DFT results

| crystal | space group | experiment | theory | remark | result |
|---|---|---|---|---|---|
| LaTeCl | No. 62 | - | DFT (PBE) | - | formation enthalpy -2.0 eV/atom |
| NiCoPt₂O₆ | No. 65 | - | r2SCAN+U | - | computed bandgap 1.4 eV |
| NiAu2GeO4 | P2/m | - | r2SCAN+U | - | largest atomic magnetic moment 1.68 μB |
| CoThI₅F | No. 1 | - | r2SCAN+U | - | largest atomic magnetic moment 2.57 μB; spontaneous magnetization 0.00 T; magnetic energy difference ΔE = E_other − E_FM (lowest-energy other order) -1 meV per magnetic atom |
| La2Ru3Zn14 | R-3m | - | r2SCAN meta-GGA | - | magnetic moment per atom 0.0 μB per atom |
| ScHf₂Ta₂N₄ | No. 166 | - | r2SCAN meta-GGA | - | formation enthalpy -1.6 eV/atom |
| Mn₂NiGe₂ | No. 62 | - | r2SCAN meta-GGA | - | magnetic moment per atom 0.0 μB per atom |
| Sc₃BC₄ | No. 71 | - | r2SCAN meta-GGA | - | magnetic moment per atom 0.0 μB per atom |
| CuTaO₃ | No. 167 | band gap 2.23 eV (powder, diffuse reflectance) | HSE06 hybrid DFT | - | computed minimum direct energy gap 2.16 eV |
| FePd₃ | No. 194 | - | r2SCAN meta-GGA | - | frozen-geometry energy gain of ferromagnetic over antiparallel order 84.9 meV per magnetic atom; Δ(E_↑↓ − E_↑↑) per 1% increase in cell volume -2.04 meV per magnetic atom; excess volume ΔV/V of the FM configuration over the antiparallel configuration -0.31 %; ratio of local moment magnitudes in the ferromagnetic state to those in the antiferromagnetic state 1.09 |
| MnO | No. 12 | MnO (manganosite, Fm-3m): density 5.365 g/cm³ (from cell volume); MnO (rock-salt, Fm-3m): cohesive energy 4.75 eV per atom | r2SCAN meta-GGA | - | density ρ 4.76 g/cm3; formation energy ΔE_cp relative to the most competing phases 32 meV/atom; cohesive energy 4.91 eV/atom |
| BaPd₂Zn₃ | No. 191 | - | r2SCAN meta-GGA | - | density ρ 7.74 g/cm3; cohesive energy 2.93 eV/atom; electronic density of states at the Fermi level N(E_F) 0.50 per eV per atom |
| Tc₃Ge₃As₄ | No. 166 | - | r2SCAN+rVV10 | - | atomic volume 17 Å3/atom |
| NaVMoCl₆ | No. 149 | - | r2SCAN+U+rVV10 | - | largest atomic magnetic moment 2.50 μB; spontaneous magnetization 0.31 T |
| CoNbCl6 | R-3 | - | r2SCAN+U | the magnetic order is undecided | magnetic moment per atom 0.0 μB per atom |
| Ta₅W₃ | No. 123 | - | r2SCAN meta-GGA | - | density ρ 17.64 g/cm3; formation energy ΔE_cp relative to the most competing phases 2 meV/atom; electronic density of states at the Fermi level N(E_F) 0.86 per eV per atom |